ordered GaP$_{0.5}$As$_{0.5}$ (P3m1) by DFT (PBE) => calculated smallest direct gap 0.701 eV [experiment: GaP0.5As0.5 (alloy, F-43m): smallest direct gap = 2.04 eV (polycrystal, 1e+17 carriers per cm³, 300 K, electroreflectance)]
GaAl$_2$PAs$_2$ (I$\bar{4}$m2), +3% biaxial strain in the (001) plane by r2SCAN meta-GGA => calculated smallest direct gap 1.432 eV
Ge$_5$Si$_7$ (Cm), -0.5% biaxial strain in the (001) plane by DFT (PBEsol) => calculated smallest direct gap 0.583 eV
wurtzite CuH, +2% biaxial strain in the (10-10) plane by WC => calculated smallest direct gap 1.431 eV
ordered Sc$_{0.4}$In$_{0.4}$Ga$_{0.2}$N (R3m), +3% uniaxial strain along [0001] by HSE06 hybrid DFT => calculated smallest direct gap 2.303 eV
In2Ga2Se3Te, sheet, +3% biaxial strain in its plane by WC => calculated smallest direct gap 1.132 eV
open-framework Si (Si24) by RPBE => calculated smallest direct gap 0.669 eV [experiment: smallest direct gap = 1.39 eV (powder, optical absorption edge)]
tetragonal PbTiO$_3$ (P4mm) by DFT (PBEsol) (remark: doubtful: it relaxed to a cell whose proportions differ from the given one's by over 8%) => calculated smallest direct gap 2.466 eV